{"compound": "Au₂ScLuBa₂Te₆", "space_group": "C2/m", "method": "AM05", "hole mass (harmonic mean over directions) [m_e]": 0.243}
{"compound": "Ga6N3As2Sb", "space_group": "Cm", "system": "Sn substituting for Ga (site 4 of 6), 1 in 18", "method": "HSE", "remark": "doubtful: it includes the strain energy of another functional's geometry", "substitution energy [eV]": 0.40}
{"compound": "intermetallic PdCu₂(001)", "space_group": "I4/mmm", "system": "4.5-Å-thick slab", "method": "vdW-DF-cx", "remark": "doubtful", "work function [eV]": 4.25}
{"compound": "BiCaSe₂F", "space_group": "P4/nmm", "method": "r²SCANh", "computed band gap [eV]": 1.34}
{"compound": "Zr₃N₂ (zirconium nitride)", "space_group": "R3m", "system": "(112̄0)-oriented surface, 6.4-Å-thick slab", "method": "GGA-PBEsol", "work function [eV]": 3.31}
{"compound": "Ta2MnRu", "space_group": "P4/mmm", "system": "(110) surface, 4.3 Å film", "method": "GGA-PBEsol", "mean distance to the nearest neighbour [Å]": 2.482, "distance between the film's outermost nuclei [Å]": 2.104, "shortest distance between two atoms [Å]": 2.448}
{"compound": "intermetallic Sc₅Co₄Ga(110)", "space_group": "P4/mmm", "system": "4.4-Å-thick slab", "method": "HSEsol", "net magnetic moment [μB per atom]": 0.35}
{"compound": "ZnCd5S2SeTe3", "space_group": "Cm", "method": "OFR2", "formation energy [eV per atom]": -0.57}
{"compound": "CdZn3Te4", "space_group": "P-4m2", "system": "Cl substituting for Te (next to 2 Cd and 2 Zn), 1 in 16", "method": "MACE-MPA-0 (machine-learned potential)", "substitution energy [eV]": -0.36}
{"compound": "NaTi₁₅Al₈N₈ (sodium titanium aluminum nitride)", "space_group": "P3m1", "method": "r²SCAN", "density of states within about 0.4 eV of the Fermi level [states/eV per atom]": 0.413}
{"compound": "Zn4Se3Te", "space_group": "Amm2", "system": "Bi substituting for Te, 1 in 4", "method": "HSE", "substitution energy [eV]": 2.41}
{"compound": "Cd₂SrBaSb₂Br₂", "space_group": "P2/m", "method": "PET-MAD-S 1.6 (machine-learned potential)", "formation energy [eV per atom]": -1.39}
{"compound": "Mn6Fe5Ge", "space_group": "Cmmm", "method": "PET-OMat-S (machine-learned potential)", "bulk modulus [GPa]": 165}
{"compound": "intermetallic Y₅Ag₂In", "space_group": "I4/mcm", "system": "Mg-for-In substitution, on 1 of 4 sublattice sites", "method": "HSE03", "density of states within about 0.4 eV of the Fermi level [states/eV per atom]": 1.022}
{"compound": "Ta₂Se₃ (tantalum selenide)", "space_group": "P2₁/m", "system": "(110)-oriented surface, 11.9-Å-thick slab", "method": "HSE", "remark": "doubtful: this k-mesh is coarse for a metal", "ionization potential [eV]": 3.54}
{"compound": "L12 Fe3Pt", "space_group": "Pm-3m", "system": "Pb substituting for Fe, 1 in 24", "method": "GGA-PBEsol", "remark": "doubtful", "substitution energy [eV]": 1.15}
{"compound": "L12 Co₃V(311)", "system": "6.3-Å-thick slab", "method": "r²SCAN", "remark": "doubtful", "density of states within about 0.2 eV of the Fermi level [states/eV per atom]": 0.816, "spin polarisation near the Fermi level [%]": -66.38, "largest spin moment on one atom [μB]": 2.033}
{"compound": "HgCd₅Se₅Te", "space_group": "Cm", "system": "In-for-Cd substitution (site 5 of 5), on 1 of 15 sublattice sites", "method": "HSE", "computed widest gap near the Fermi level [eV]": 0.714, "computed gap between filled and empty levels [eV]": 0.000}
{"compound": "intermetallic PtCu₂Al₂", "space_group": "P3m1", "method": "r²SCAN-L", "remark": "doubtful: it includes the strain energy of another functional's geometry", "formation energy [eV per atom]": -0.44}
{"compound": "intermetallic Ta₁₄WMo", "space_group": "P4/mmm", "system": "neutral Ta monovacancy (site 4 of 5), 32-atom simulation cell", "method": "r²SCAN+SOC", "density of states within about 0.4 eV of the Fermi level [states/eV per atom]": 1.127}
{"compound": "Y₂ScZr₃N₆ (yttrium scandium zirconium nitride)", "space_group": "C2/m", "system": "(010)-oriented surface, 9.8-Å-thick slab", "method": "GGA-PBEsol", "surface energy [J/m²]": 2.59}
{"compound": "HfW₂O₈ (hafnium tungstate)", "space_group": "P3̄m1", "system": "two-dimensional crystal, 2L", "method": "LDA", "ionization potential [eV]": 8.93}
{"compound": "MgCa₂BaSi₂O₈", "space_group": "P3̄", "system": "Ag-for-Ca substitution, on 1 of 6 sublattice sites", "method": "GGA-PBEsol", "net spin moment of the cell [μB]": 1, "largest spin moment on one atom [μB]": 0.366}
{"compound": "WOF3", "system": "V substituting for W in a sheet, 1 in 4", "method": "HSE", "density of states within about 0.4 eV of the Fermi level [states/eV per atom]": 0.105, "spin polarisation near the Fermi level [%]": -36.91, "net spin moment of the cell [μB]": 1, "largest spin moment on one atom [μB]": 0.776}
{"compound": "ScAlN₂ (scandium aluminum nitride)", "space_group": "Pm", "system": "Ga-for-Al substitution (site 3 of 4), on 1 of 8 sublattice sites", "method": "MGGAC", "computed widest gap near the Fermi level [eV]": 3.821, "computed gap between filled and empty levels [eV]": 3.821}
{"compound": "antiferrodistortive strontium titanium trioxide", "system": "Se-for-Ti substitution, on 1 of 8 sublattice sites", "method": "SOGGA", "computed widest gap near the Fermi level [eV]": 0.970, "computed gap between filled and empty levels [eV]": 0.970, "experiment": "undoped SrTiO3 (perovskite, I4/mcm): band gap = 3.22 eV (single crystal, 8 K, photoluminescence)"}
{"compound": "η-trimanganese dinitride(101)", "system": "8.2-Å-thick slab", "method": "HSE", "remark": "not the ground state", "largest spin moment on one atom [μB]": 4.042}
{"compound": "Cr3Pd", "space_group": "Pm-3n", "method": "HSE", "density of states within about 0.4 eV of the Fermi level [states/eV per atom]": 1.052}
{"compound": "intermetallic TaPt₂Pd", "space_group": "Pmmn", "method": "PET-OMAD-S (machine-learned potential)", "formation energy [eV per atom]": -0.71}
{"compound": "TlGaSe₂ (thallium gallium selenide)", "space_group": "I4/mcm", "system": "(100)-oriented surface, 8.0-Å-thick slab", "method": "MS1", "electron affinity [eV]": 4.96}
{"compound": "Be₂Zn₃Se₅ (beryllium zinc selenide)", "space_group": "R3m", "system": "(112̄0)-oriented surface, 7.7-Å-thick slab", "method": "HSE", "ionization potential [eV]": 6.44}
{"compound": "Li₃CuCl₄ (lithium copper chloride)", "space_group": "R3m", "system": "Te-for-Cl substitution (site 4 of 4), on 1 of 16 sublattice sites", "method": "PBEsol+U", "net spin moment of the cell [μB]": 1.001, "largest spin moment on one atom [μB]": 0.365}